Calculated properties

Formula & Space group & Method & Remark & K0 [GPa] & experimental value \\
\hline
TiV2NbO8 & Pm & PET-OMat-S (machine-learned potential) & doubtful: it relaxed to a cell whose proportions differ from the given one's by over 8% & 98 & - \\
Ni (nickel) & - & EAM (force field) & - & 181 & bulk modulus = 187.6 GPa (0 K) \\
PrLiOS & P4/nmm & CHGNet 0.3.0 (machine-learned potential) & - & 60 & - \\
SrSe2 & I4/mcm & WC & - & 48 & - \\